Simulation summary

PET-OMAD-S (machine-learned potential) run on MgHgSeTe [Pmm2] (remark: without LO-TO splitting) finished: highest Γ-point phonon frequency = 269 1/cm
PBE+D3(BJ) run on 3R-WS2 [R3m, no. 160] (remark: without LO-TO splitting) finished: highest Γ-point phonon frequency = 431 1/cm; vs measured: WS2 (P63/mmc): highest zone-centre phonon = 438 cm⁻¹ (at 300 K, by infrared reflectance, on a pressed pellet)
bond-order (force field) run on Cd2SeTe [P3m1], -1.5% biaxial strain in the (0001) plane (remark: without LO-TO splitting) finished: highest Γ-point phonon frequency = 219 1/cm
SevenNet-0 (machine-learned potential) run on Al2 As1 Ga1 Sb2 [P3m1, no. 156], under biaxial strain of -2.25% in the (0001) plane (remark: without LO-TO splitting) finished: highest Γ-point phonon frequency = 323 1/cm
DFT (r2SCAN) run on S1 Se1 Sn1, freestanding sheet (remark: without LO-TO splitting) finished: highest Γ-point phonon frequency = 327 1/cm
PET-MAD-S 1.6 (machine-learned potential) run on HfSi2CGe2 [P3m1] (remark: without LO-TO splitting) finished: highest Γ-point phonon frequency = 694 1/cm
MACE-MPA-0 (machine-learned potential) run on Zr3HfO8 (zirconium hafnium oxide) [P-4m2, no. 115], +2.25% (001) biaxial strain, out-of-plane dimension fixed (remark: without LO-TO splitting) finished: highest Γ-point phonon frequency = 631 1/cm
AM05 run on AlBN2 [P3m1], at 16 GPa (remark: without LO-TO splitting) finished: highest Γ-point phonon frequency = 1074 1/cm
DFT (r2SCAN) run on intermetallic Cu2Al3 [P-3m1, no. 164], +1.6% (0001) biaxial strain, out-of-plane dimension fixed (remark: without LO-TO splitting) finished: highest Γ-point phonon frequency = 353 1/cm
PBE+D3 run on ZnAl [R-3m], +1% biaxial strain in the (0001) plane (remark: without LO-TO splitting) finished: highest Γ-point phonon frequency = 297 1/cm
DFT (LDA) run on fluorite-type Al2Cu [Fm-3m], -3% biaxial strain in the (001) plane, other dimensions held (remark: without LO-TO splitting) finished: highest Γ-point phonon frequency = 343 1/cm
DFT (r2SCAN) run on cubic V3Si (remark: without LO-TO splitting) finished: highest Γ-point phonon frequency = 350 1/cm
SevenNet-l3i5 (machine-learned potential) run on Ba2ZrSnO6 [P4/mmm] (remark: without LO-TO splitting) finished: highest Γ-point phonon frequency = 725 1/cm
DFT (PBEsol) run on Al4 As1 P3 [I-42m, no. 121], under biaxial strain of +0.5% in the (001) plane (remark: without LO-TO splitting) finished: highest Γ-point phonon frequency = 426 1/cm
MACE-MPA-0 (machine-learned potential) run on Sr2HfSnO6 [Fm-3m], at 6 GPa (remark: without LO-TO splitting) finished: highest Γ-point phonon frequency = 844 1/cm
Buckingham (force field) run on anatase TiO2 [I41/amd], -2% biaxial strain in the (100) plane (remark: without LO-TO splitting) finished: highest Γ-point phonon frequency = 925 1/cm; vs measured: unstrained TiO2 (anatase, I41/amd): highest zone-centre phonon = 639 cm⁻¹ (powder, Raman)
LAK run on 2H-AlP (remark: without LO-TO splitting) finished: highest Γ-point phonon frequency = 447 1/cm
rigid-ion Morse (force field) run on GeSi3O8 [Immm], +2.25% shear strain between [010] and [100] (remark: without LO-TO splitting) finished: highest Γ-point phonon frequency = 1037 1/cm
PET-OMAD-S (machine-learned potential) run on Ge2 S1 Se1 [R-3m, no. 166], under 2 GPa (remark: without LO-TO splitting) finished: highest Γ-point phonon frequency = 195 1/cm
DFT (PBE) run on ZrS2, sheet (remark: without LO-TO splitting) finished: highest Γ-point phonon frequency = 334 1/cm
DFT (PBEsol) run on intermetallic MgIn3 [Pm-3m, no. 221] (remark: without LO-TO splitting) finished: highest Γ-point phonon frequency = 180 1/cm
DFT (LDA) run on ε-InSe (remark: without LO-TO splitting) finished: highest Γ-point phonon frequency = 234 1/cm; vs measured: highest zone-centre phonon = 226 cm⁻¹ (Raman scattering)
rev-vdW-DF2 run on Al2 C1 Sb1 Tl1 [P4mm, no. 99] (remark: without LO-TO splitting) finished: highest Γ-point phonon frequency = 635 1/cm
DFT (PBEsol) run on TaGa3 [I4/mmm] (remark: without LO-TO splitting) finished: highest Γ-point phonon frequency = 228 1/cm